magnesium diselenite [#15]; GGA-PBEsol; shortest distance from Mg to its first shell of neighbours: 2.076 Å; longest distance from Mg to its first shell of neighbours: 2.124 Å
CsCNS [#62], strained +2.4% in shear between [010] and [001]; GGA-PBEsol; lowest optical phonon at the zone centre (negative if imaginary): 28.72 cm⁻¹; mean electronic relative permittivity: 2.927; long-wavelength refractive index (mean over directions): 1.711
PtSTe [#156]; LDA (VWN); calculated band gap: 0.0 eV
zirconium disulphide [#137]; WC; energy of formation: -1.4 eV/atom; vs measured: ZrS2 (hexagonal, P-3m1): formation enthalpy -577.4 kJ/mol (298 K)
NaCuS [#129], +3% (001) biaxial strain, out-of-plane dimension fixed; GGA-PBEsol (remark: without LO-TO splitting); top optical phonon: 252 cm-1
ordered Ge0.5Si0.5OS [#5], strained +2.25% in shear between [010] and [100]; HSE06@PBE; calculated smallest direct gap: 3.571 eV
Li2VNbO6 [#148]; GGA-PBEsol (remark: without LO-TO splitting); top optical phonon: 865 cm-1
IF3 [Cmc21]; SevenNet-l3i5+D3(BJ) (machine-learned potential); volume: 16 Å³/atom
Y2GeSiO7 [Cm]; GGA-PBEsol; lowest optical phonon at the zone centre (negative if imaginary): 98.86 cm⁻¹; mean electronic relative permittivity: 3.390; long-wavelength refractive index (mean over directions): 1.841
ordered Hf0.5Ti0.5MoO4 [#6], at 8 GPa; LAK; density of states within about 0.4 eV of the Fermi level: 0.369 states/eV per atom
ordered AgGa0.5Al0.5S2 [#82]; MACE-MPA-0 (machine-learned potential); volume: 22 Å³/atom
WMoO6 [P21], +1% uniaxial strain along [100]; SevenNet-l3i5 (machine-learned potential); energy relative to the unstrained cell: 0.456 meV/atom; uniaxial stress, positive in tension: 0.976 GPa
Fe3CoPt4 [#12], +0.5% [001] uniaxial strain; PET-OMat-S (machine-learned potential); energy relative to the unstrained cell: 0.287 meV/atom; uniaxial stress, positive in tension: 1.276 GPa
B4SbP3 [#215], +2% equibiaxial strain in (110); HSE06@PBE; calculated band gap: 1.4 eV
FeCo3 [#25], -1% equibiaxial strain in (001); rev-vdW-DF2; net moment: 1.7 μB/atom
RbTlMg2F6 [#123]; PET-MAD-S 1.6 (machine-learned potential); volume: 13 Å³/atom
cubic strontium disilicide, -3% equibiaxial strain in (111); PET-OMat-S (machine-learned potential) (remark: without LO-TO splitting); top optical phonon: 434 cm-1
TlAlSb2 [#115]; GGA-PBE; elastic constant C44: 25.01 GPa; Poisson's ratio (Hill average): 0.282; longitudinal speed of sound in a polycrystal: 3.347 km/s; transverse speed of sound in a polycrystal: 1.846 km/s; elastic Debye temperature: 187.9 K
KEuAu2Al2 [Cm]; PBEsol+U; largest spin moment on one atom: 6.751 μB
PbWO5 [#6]; r²SCAN; energy of formation: -1.6 eV/atom
AuB3P3 [#6]; GFN1-xTB (tight binding); density of states within about 0.2 eV of the Fermi level: 0.213 states/eV per atom
Pb2ZrSnO6 [P4/mmm]; mBJ; hole mass (harmonic mean over directions): 0.634 m_e
InGaO3 [#148]; PET-OMat-S (machine-learned potential); volume: 12 Å³/atom; vs measured: InGaO3 (P63/mmc): volume 11.42 Å³/atom (diffraction)
InNaO [#123], +2.4% (001) biaxial strain, out-of-plane dimension fixed; GGA-PBEsol; mean distance to the nearest neighbour: 2.285 Å; shortest distance from O to its first shell of neighbours: 2.216 Å; longest distance from O to its first shell of neighbours: 2.424 Å
NbWMo2S8 [#44]; PBE+D3(BJ); volume: 18 Å³/atom
Ni9Pt2Mn [P4/mmm]; r²SCAN; net moment: 0.9 μB/atom
Mg4Zn3O7 [R-3m], -1.5% uniaxial strain along [1-100]; rigid-ion Morse (force field); volume: 9 Å³/atom
spinel iron diindium tetrasulfide; GGA-PBE; net moment: 0.6 μB/atom
MnZnSb2O7 [C2]; SevenNet-0 (machine-learned potential); volume: 15 Å³/atom
LiCuCoF6 [#35]; PBE+U; net moment: 0.1 μB/atom
NbWSe4 [P-6m2]; PBE+D3(BJ); volume: 20 Å³/atom
CoAg2Cu [#187]; GGA-PBE; net moment: 0.4 μB/atom